First-principles data

La2BiAlO6 (P4/mmm, tetragonal) / MACE-MPA-0 (machine-learned potential) / lowest optical phonon at the zone centre (negative if imaginary): -247.2 cm⁻¹
ordered In0.5Ga0.5N (P-4m2, tetragonal) / DFT-PBEsol / lowest optical phonon at the zone centre (negative if imaginary): 145.5 cm⁻¹
Ag6MgO4 (P63mc, hexagonal) / MACE-MPA-0 (machine-learned potential) / lowest optical phonon at the zone centre (negative if imaginary): -59.70 cm⁻¹
cubic SrTiO3 (Pm-3m), at 8 GPa / rigid-ion Morse (force field) / lowest optical phonon at the zone centre (negative if imaginary): 186.4 cm⁻¹
ordered Mg0.5Zn0.5O (P-6m2, hexagonal), +0.8% uniaxial strain along [0001] / DFT-PBEsol / lowest optical phonon at the zone centre (negative if imaginary): 196.4 cm⁻¹ / mean electronic relative permittivity: 3.929 / long-wavelength refractive index (mean over directions): 1.982
wurtzite copper(I) iodide / GFN1-xTB (tight binding) / lowest optical phonon at the zone centre (negative if imaginary): 44.48 cm⁻¹
ordered GaSe0.5S0.5 (R3m, rhombohedral) / DFT (LDA) / lowest optical phonon at the zone centre (negative if imaginary): 64.60 cm⁻¹
W2MoS9 (Cmmm) / PET-OMAD-S (machine-learned potential) / lowest optical phonon at the zone centre (negative if imaginary): -125.6 cm⁻¹
wurtzite BP (P63mc), +1% biaxial strain in the (0001) plane, other dimensions held / DFT-r2SCAN / lowest optical phonon at the zone centre (negative if imaginary): 223.4 cm⁻¹
PAsO4 (Pnma, orthorhombic), -1.6% biaxial strain in the (001) plane / PBE+D3(BJ) / lowest optical phonon at the zone centre (negative if imaginary): 29.62 cm⁻¹
CaMg2Bi2 (P-3m1, trigonal), +1% biaxial strain in the (0001) plane / DFT-PBEsol / lowest optical phonon at the zone centre (negative if imaginary): 56.42 cm⁻¹
InGaPAs (P3m1), -2.4% biaxial strain in the (0001) plane / PET-OMAD-S (machine-learned potential) / lowest optical phonon at the zone centre (negative if imaginary): 46.89 cm⁻¹
IrRuCo2 (P4/mmm) / PET-OMat-S (machine-learned potential) / lowest optical phonon at the zone centre (negative if imaginary): 133.7 cm⁻¹
TiCoAl2 (Fm-3m) / DFT-r2SCAN / lowest optical phonon at the zone centre (negative if imaginary): 163.6 cm⁻¹
gallium nitride, +2.4% uniaxial strain along [1-100] / DFT-r2SCAN / lowest optical phonon at the zone centre (negative if imaginary): 140.1 cm⁻¹
ordered Si0.5Sn0.5 (R-3m, rhombohedral), -1% biaxial strain in the (11-20) plane / DFT-PBE / lowest optical phonon at the zone centre (negative if imaginary): 51.17 cm⁻¹
LaRu2Si2 (I4/mmm, tetragonal) / DFT-PBE / lowest optical phonon at the zone centre (negative if imaginary): 118.8 cm⁻¹
B1 aluminum nitride, -1% uniaxial strain along [111] / DFT-PBEsol / lowest optical phonon at the zone centre (negative if imaginary): 474.5 cm⁻¹
rock-salt ScN (Fm-3m), +2% biaxial strain in the (001) plane, other dimensions held / DFT-PBE / lowest optical phonon at the zone centre (negative if imaginary): 218.2 cm⁻¹
NaCuAlS3 (Imm2, orthorhombic) / PBE+D4 (remark: doubtful) / lowest optical phonon at the zone centre (negative if imaginary): -254.2 cm⁻¹
3R-molybdenum disulfide, +0.5% biaxial strain in the (0001) plane / PBE+D3(BJ) / lowest optical phonon at the zone centre (negative if imaginary): 285.2 cm⁻¹ / mean electronic relative permittivity: 13.17 / long-wavelength refractive index (mean over directions): 3.629; vs experiment: unstrained MoS2 (2H, P63/mmc): electronic permittivity 6.25 (along c, infrared reflectivity); unstrained MoS2 (3-layer polytype, R3m): refractive index 4.6 (at 760 nm, in the basal plane, s-SNOM imaging of waveguide modes)
W3ReO12 (P4/mmm, tetragonal) / SevenNet-l3i5 (machine-learned potential) / lowest optical phonon at the zone centre (negative if imaginary): -43.08 cm⁻¹
TaW2N3 (P-6m2, hexagonal) / PET-OMat-S (machine-learned potential) / lowest optical phonon at the zone centre (negative if imaginary): 76.78 cm⁻¹
ordered MnGa0.5Al0.5Sn (P4mm, tetragonal) / MACE-MPA-0 (machine-learned potential) / lowest optical phonon at the zone centre (negative if imaginary): 80.88 cm⁻¹